{"formula": "Ga4CO4", "sg": "I-4", "case": "+1.5% uniaxial strain along [110]", "xc": "GFN1-xTB (tight binding)", "volume per atom [Å³/atom]": 14.2}
{"formula": "PdZn", "sg": "C2/m, no. 12", "xc": "PBEsol", "volume per atom [Å³/atom]": 13.9, "observed": "PdZn (P4/mmm): volume = 14.06 Å³/atom (diffraction)"}
{"formula": "Ir₂In₂B", "sg": "Immm, no. 71", "xc": "r²SCAN", "volume per atom [Å³/atom]": 15.9}
{"formula": "ZnS", "sg": "P6₃mc, no. 186", "case": "external pressure of 2.5 GPa", "xc": "Stillinger-Weber (force field)", "volume per atom [Å³/atom]": 19.2, "observed": "ZnS (8-layer polytype, P63mc) at ambient pressure: volume = 19.71 Å³/atom (diffraction)"}